crystal & symmetry & case & theory & V/N [A^3/atom] & measured \\
\hline
AlGa$_2$P$_3$ & Cm & at a pressure of 3 GPa & PBEsol & 19.6 & - \\
MgTe & P4$_2$/mnm & -0.5% [100] uniaxial strain & HSE06 & 35.1 & unstrained MgTe (P63mc): volume = 33.00 Å³/atom (diffraction) \\